First-principles data

- hcp Sc in P63/mmc, -3% uniaxial deformation along [0001]: r2SCAN meta-GGA resistivity from phonons at 300 K (in the basal plane) 69.27 μΩ cm, resistivity from phonons at 300 K (along c) 28.53 μΩ cm, electron-phonon coupling constant λ 0.570, electrons' mean free path at 300 K 2.189 nm; vs lab value: unstrained Sc (P63/mmc): resistivity 70.9 μΩ cm (in the basal plane, 295 K, handbook value), resistivity 26.9 μΩ cm (along c, 295 K, handbook value)